{"compound": "YFe3", "space_group": "P63/mmc", "method": "r2SCAN with spin–orbit coupling", "spin magnetisation [T]": 1.21, "lab value": "YFe3 (R-3m): net moment = 1.33 μB/atom (at 2 K, by SQUID magnetometry, on a polycrystal)"}